Simulation summary

HSE06 predicts that Sc vacancy in Ag2ScInO4 in P-3m1 has a double acceptor level (2-/-) above E_v of 0.65 eV, a double acceptor level (2-/-) below E_c of 1.53 eV, a triple acceptor level (3-/2-) above E_v of 1.32 eV and a triple acceptor level (3-/2-) below E_c of 0.86 eV.

r²SCAN gives a (10-11) slab of Ca2Pd3Ge in R-3m (Pd termination above Ca and, on the other side, Ca termination above Pd2Ge) a surface energy averaged over both terminations of 1.12 J/m^2 and an azimuthally averaged mean surface stress (tensile > 0) of 2.1 N/m.

HSE06 predicts that the (001) surface of CO2 in P42/mnm (ending in half a plane of CO2 over CO2, from the bulk band edges) has an electron affinity χ of 1.01 eV.

r²SCAN predicts that a (001) slab of EuSi2 (europium disilicide) in I4_1/amd (half a layer of Eu termination above Si) has a displacement of surface europium atoms away from the middle of the slab of -0.06 angstrom.

r2SCAN+rVV10 gives AgIn5Te8 in P-42m a calculated min. direct gap of 0.74 eV and a calculated SOC-corrected band gap of 0.55 eV. Experiment gives it a band gap of 1.11 eV (optical). Experiment gives AgIn5Te8 (alloy, I-42m) a band gap of 0.99 eV (UV-vis absorption).

r²SCAN gives a (111) slab of ScRu2Al in P4/mmm (ScRu2Al termination above ScRu2Al) an average surface stress (f_xx + f_yy)/2 (positive in tension) of 2.5 N/m.

r²SCAN gives a (001) slab of Ca2Pt4Ga3Al in P-4m2 (Ca termination above Pt) a workfunction of 2.34 eV.

r²SCAN predicts that a (10-11) slab of Ho2Zn17 in R-3m (2 Zn termination above Ho) has a workfunction of 4.00 eV.

r2SCAN with HSE06 band edges gives a B vacancy in Ca5(BO3)3F in Cm (Wyckoff site 2a, x = 0.35, y = 0, z = 0.68) a double donor level (+/2+) above E_v of 0.61 eV, a double donor level (+/2+) below E_c of 5.43 eV, a transition level (-/+) above E_v of 2.03 eV, a transition level (-/+) below E_c of 4.01 eV, a double acceptor level (2-/-) above E_v of 3.82 eV and a double acceptor level (2-/-) below E_c of 2.22 eV.

r²SCAN gives the (310) surface of ErNi2B2 in C2/c (ending in NiB2 over Er) a surface energy γ of 2.21 J/m^2.

r²SCAN gives a (10-11) slab of CaCu5-type YCo5 (half a layer of Co termination above Co and YCo2) an average surface stress (f_xx + f_yy)/2 (positive in tension) of 1.0 N/m.

DD-RSH-CAM gives a N-on-O antisite defect in β-tantalum oxide nitride in P2_1/c (remark: further charges may be stable) a transition level (-/3+) above E_v of 1.22 eV and a transition level (-/3+) below E_c of 2.16 eV.

r²SCAN predicts that the (110) surface of CaSnO3 in Imma (ending in half a plane of CaO over O) has a displacement of surface calcium atoms away from the middle of the slab of 0.06 angstrom and a displacement of surface oxygen atoms away from the middle of the slab of -0.19 angstrom.

HSE06 predicts that a Ho substitutional on Ca in CaZrV2O8 in I-4m2 (remark: further charges may be stable; 4f levels left out) has a donor level (0/+) above E_v of 3.44 eV and a donor level (0/+) below E_c of 0.54 eV.

r²SCAN gives a (001) slab of TmNiGa in Pnma (Tm termination above Ni) a workfunction of 3.20 eV.

HSE06 predicts that the (10-11) surface of CaCl2·6H2O in P321 (ending in H over HO2, from the bulk band edges) has an E_vac − E_VBM of 8.07 eV.